[GGA-PBEsol] InGaPSb [Pmm2]: V/N = 26.8 Å3/atom
[PBE+D4] face-centered cubic Cs: V/N = 119.3 Å3/atom; vs experiment: Cs (Im-3m): volume 111.66 Å³/atom (78 K, diffraction)
[PBE+U] Sr2NbZrO6 [P4/mmm]: V/N = 14.0 Å3/atom
[PBE+D3(BJ)] Mo₃NbS₈ [Pm, No. 6]: V/N = 17.8 Å3/atom
[GGA-PBEsol] Sn₂CGe [R3m, No. 160], +1% [11̄00] uniaxial strain: V/N = 21.9 Å3/atom
[PBE+D3(BJ)] SnZnN₂ [R3m, No. 160], (112̄0)-plane biaxial strain: +2.25%: V/N = 14.4 Å3/atom
[GGA-PBEsol] ordered PdGe₀.₅Si₀.₅ [Pmn2₁, No. 31], +1.5% [001] uniaxial strain: V/N = 15.2 Å3/atom
[GGA-PBEsol] Mn₂ScSb₂ [P3̄m1, No. 164], (0001)-plane biaxial strain: +1.2%: V/N = 21.3 Å3/atom